CaLuReO6 (P2) by r²SCAN -> cell volume per atom 15.3 Å3/atom
Li2ZrTl (Fm-3m) by r²SCAN -> cell volume per atom 17.6 Å3/atom
Cs$_2$PbF$_6$ (P-3m1, no. 164) by HSE06 -> cell volume per atom 20.8 Å3/atom
Na$_6$Li$_2$Hg (P4mm, no. 99) by r²SCAN -> cell volume per atom 30.4 Å3/atom
YNbB4 (P6/mmm) by r²SCAN -> cell volume per atom 10.4 Å3/atom
chalcopyrite ZnSiAs$_2$ (I-42d, no. 122) by r²SCAN -> cell volume per atom 21.4 Å3/atom
B2 YAg by r²SCAN -> cell volume per atom 23.8 Å3/atom; vs measured: volume = 23.70 Å³/atom (diffraction)
BaZnO2 (P3121) by r²SCAN -> cell volume per atom 16.8 Å3/atom; vs measured: volume = 16.84 Å³/atom (diffraction)
Na$_2$ThTi$_3$O$_9$ (Pnma, no. 62) by r²SCAN -> cell volume per atom 11.5 Å3/atom
CsPt$_3$Pb$_3$ (R-3m, no. 166) by r²SCAN -> cell volume per atom 29.0 Å3/atom
CsBSe$_2$ (Cmce, no. 64) by r2SCAN+rVV10 -> cell volume per atom 32.1 Å3/atom
ZrCoAl (Cmcm, no. 63) by PBE -> cell volume per atom 15.4 Å3/atom
KH (Fm-3m, no. 225) by r²SCAN -> cell volume per atom 22.6 Å3/atom; vs measured: volume = 23.15 Å³/atom (diffraction)
Pt$_4$CuAl$_7$ (P-43m, no. 215) by r²SCAN -> cell volume per atom 16.9 Å3/atom
K$_4$H$_3$(OH) (Amm2, no. 38) by rev-vdW-DF2 -> cell volume per atom 19.7 Å3/atom
CdTe (P6$_4$22, no. 181) by r2SCAN+rVV10 -> cell volume per atom 30.8 Å3/atom; vs measured: CdTe (F-43m): volume = 34.01 Å³/atom (diffraction)
NaSrCu$_2$P$_2$ (Pnnm, no. 58) by r²SCAN -> cell volume per atom 19.8 Å3/atom
MgCN$_2$ (F222, no. 22) by r²SCAN -> cell volume per atom 13.1 Å3/atom
CaAlSnH (P3m1) by r2SCAN+rVV10 -> cell volume per atom 20.4 Å3/atom
half-Heusler HfRuSb by r²SCAN -> cell volume per atom 20.7 Å3/atom
α-BiNbO$_4$ by r²SCAN -> cell volume per atom 14.0 Å3/atom; vs measured: volume = 13.83 Å³/atom (diffraction)
NaLi3MoO5 (Cc) by r2SCAN+rVV10 -> cell volume per atom 10.0 Å3/atom
Mg2Pt3Al (P4/mmm) by r²SCAN -> cell volume per atom 15.1 Å3/atom
TaHgPbBi (P4/nmm, no. 129) by r²SCAN -> cell volume per atom 28.3 Å3/atom